r2SCAN meta-GGA gives pyrite-type SiO2 (Pa-3) (at 6 GPa) a length of lattice vector a of 4.419 Å, a calculated density of 4.625 g/cc, a nearest-neighbor distance averaged over all atoms of 1.806 Å, a d$_{min}$(Si–first shell) of 1.806 Å, a maximum distance from Si to its first-shell neighbors of 1.806 Å and a volume strain ε$_V$ of -1.638 %. When SiO2 (phase not stated) at ambient pressure is measured, the density is 2.65 g/cm³ (crystalline).

DFT-LDA gives Cs2K2TiTe4 (C222) (remark: doubtful) a m$_e$* of 1.82 m_0.

r2SCAN meta-GGA gives LaFe$_2$C$_2$ (No. 139) a D(E) averaged from about 0.2 eV below to about 0.2 eV above E$_F$ of 0.648 states/eV per atom.

HSE06 hybrid DFT gives Cs2AuBr (R-3m) (on the lattice of Cs2AuCl) a theoretical band gap E$_g$ of 3.43 eV.

HSE06 hybrid DFT predicts that BaCdF$_4$ (No. 36) has a theoretical band gap E$_g$ of 5.77 eV.

HSE06 hybrid DFT predicts that A15 V3Sn (Pm-3n) (+1% biaxial strain in the (001) plane) has a mean atomic volume of 15.0 Å³ per atom. As measured, unstrained V3Sn (Pm-3n) has a volume of 15.35 Å³/atom (diffraction).

rVV10 predicts that Ni$_2$InF$_8$ (No. 12) (on the lattice of Pd2InF8) (remark: doubtful; without LO-TO splitting) has a highest optical phonon frequency at Γ of 532 1/cm.

r2SCAN meta-GGA predicts that HfRhPtAl (No. 119) has a D(E) averaged from about 0.2 eV below to about 0.2 eV above E$_F$ of 0.183 states/eV per atom, an average v$_F$ of 4.388 10⁵ m/s, a directionally averaged bare plasma frequency of 2.621 eV, a ρ × λ (directional average) of 39.14 10⁻¹⁶ Ω m² and a c-axis resistivity scaling figure of merit (ρ$_{0λ}$) of 21.67 10⁻¹⁶ Ω m².

r2SCAN+D3(BJ) gives Ge2Sn3S7Se3 (P3m1) a C13 of 11.60 GPa, a C33 of 29.20 GPa, a C44 of 9.25 GPa and a Poisson's ratio (Voigt–Reuss–Hill average) of 0.246.

HSE06 hybrid DFT predicts that ScTiPd2 (P4/mmm) has a theoretical band gap E$_g$ of 0.00 eV.

r2SCAN meta-GGA gives RuZn$_2$Al$_6$ (No. 189) a mean atomic volume of 15.1 Å³ per atom.

DFT (PBEsol) gives TiIrZn$_2$ (No. 216) a lowest Γ-point phonon frequency excluding acoustic modes (imaginary reported as negative) of 119.5 1/cm.

BEEF-vdW predicts that SnGe$_3$Si$_6$ (No. 44) (remark: without LO-TO splitting) has a highest optical phonon frequency at Γ of 467 1/cm.

HSE06 hybrid DFT gives Ag$_2$Cu$_2$TiSe$_4$ (No. 121) a calculated density of 5.681 g/cc, a nearest-neighbor distance averaged over all atoms of 2.474 Å, a length of lattice vector a of 5.793 Å, a c lattice constant of 12.31 Å and an average distance from the Se site to its 5 nearest neighbors of 2.537 Å.

vdW-DF2 gives Ba$_3$PtN (No. 221) an incompressibility of 35 GPa.

PBEsol0 predicts that GaAl3As2BiSb (Cm) has a theoretical band gap E$_g$ of 1.38 eV.

HSE06 hybrid DFT gives SrZnO2 (R-3m) (-1% biaxial strain in the (10-10) plane) a theoretical band gap E$_g$ of 3.88 eV. When SrZnO2 (Pnma) is measured, the band gap is 3.95 eV (nanostructure, optical absorption edge).

rMS-RPBEl gives Rh$_3$Sn (No. 139) (-3% biaxial strain in the (100) plane) a D(E) averaged from about 0.2 eV below to about 0.2 eV above E$_F$ of 1.257 states/eV per atom and an average v$_F$ of 2.129 10⁵ m/s.

MACE-MPA-0 (machine-learned potential) gives LaCuS2 (P3m1) (+1.5% shear strain between [0001] and [1-100]) a lowest Γ-point phonon frequency excluding acoustic modes (imaginary reported as negative) of 54.52 1/cm.

r2SCAN meta-GGA predicts that LiAlGe (No. 216) has a theoretical band gap E$_g$ of 0.27 eV.

MS-B86bl gives Mg3Co4Si4 (I-43m) a formation enthalpy of -0.30 eV/atom.

HSE06@PBE gives CdAs2 (I4122) (at 3 GPa) a theoretical lowest direct band-gap energy E$_{dir}$ of 1.423 eV.

optB86b-vdW gives In2Ga (C2/m) (remark: doubtful: it includes the strain energy of another functional's geometry) a formation enthalpy of 0.04 eV/atom.

r2SCAN+rVV10 predicts that BN (P-6m2) has a lowest Γ-point phonon frequency excluding acoustic modes (imaginary reported as negative) of 57.65 1/cm.